Computed values

We ran PET-OMat-S (machine-learned potential) on AgCo₃Al₄ in P4/mmm and found that its compression modulus is 138 GPa.
When Cs₂KVBr₆ in Fm-3m (ferromagnetic configuration) is calculated with WC, the total magnetic moment per atom is 0.20 μ_B/atom.
We ran PBEsol on Fe₂Sb₃ in R-3c and found that its mean density of states in a window of roughly ±0.2 eV centred on EF is 0.743 states/eV per atom, its electron spin polarization in an energy window around EF is -25.08 % and its largest on-site spin moment is 0.527 μ_B.
We ran HSE06+D3(BJ) on Na2La2SbCl5 in I4/mmm and found that its calculated min. direct gap is 0.474 eV.
We ran G0W0+BSE on C3H5N9 in P-1 (-1.5% biaxial strain in the (001) plane) and found that its lowest direct exciton binding energy is 1.536 eV, its energy of the lowest optically active exciton is 5.762 eV and its n_BSE(589 nm) is 1.655.
We ran SevenNet-l3i5 (machine-learned potential) on tetragonal AgInSe₂ and found that its volume per atom is 29.0 Å3/atom. Experimentally, it has a volume of 27.27 Å³/atom (diffraction).
We ran HSE06 on BiFeO₃ in P4mm (uniaxial strain ε = +3% along [100]) and found that its calculated energy gap is 2.78 eV.
When Co5Al3 in P3m1 (on the lattice of Cu5Al3) is calculated with PBEsol, the mean density of states in a window of roughly ±0.2 eV centred on EF is 0.909 states/eV per atom, the electron spin polarization in an energy window around EF is -47.33 % and the largest on-site spin moment is 1.809 μ_B.
When CsMg₄N₂As in P4/mmm is calculated with HSE06, the absorption edge at α = 10 μm⁻¹ is 3.072 eV, the optical reflectivity at a wavelength of 589 nm is 18.65 %, the n at 589 nm is 2.509, the extinction coefficient at 589 nm is 0.156, the n at 193 nm is 1.789 and the extinction coefficient at 193 nm is 1.657.
When HfZrTa₂NbC₅ in Imm2 (under biaxial strain of +3% in the (001) plane, other dimensions fixed) is calculated with r2SCAN, the calculated energy gap is 0.00 eV.
When InGa4P3Sb2 in Imm2 (+0.8% uniaxial strain along [001]) is calculated with HSE06, the calculated energy gap is 0.75 eV.
We ran PBEsol on SrIn₄As₂ in C2/m and found that its formation enthalpy is -0.27 eV per atom.
We ran BEEF-vdW on NaCuSe in P6₃/mmc and found that its minimum optical phonon frequency ω_min at the Γ point (imaginary modes negative) is 55.13 cm⁻¹.
When Ta₂Zn₂C in R-3m (at the lattice parameters of Ta₂Au₂C) is calculated with LDA, the mean density of states in a window of roughly ±0.2 eV centred on EF is 0.495 states/eV per atom.
When SbGaSe2Te in R3m (at 4 GPa) is calculated with r2SCAN (remark: doubtful: the average over energy may be far from the value at the Fermi level itself, and can even change the other way), the mean density of states in a window of roughly ±0.2 eV centred on EF is 0.243 states/eV per atom.
We ran PET-OMat-S (machine-learned potential) on Cr₃Hf₄ in I4/mmm and found that its Voigt–Reuss–Hill shear modulus is 37.86 GPa, its E_Hill is 99.43 GPa, its second-order elastic constant C11 is 168.8 GPa, its second-order elastic constant C12 is 49.18 GPa, its second-order elastic constant C13 is 60.29 GPa and its second-order elastic constant C33 is 125.3 GPa.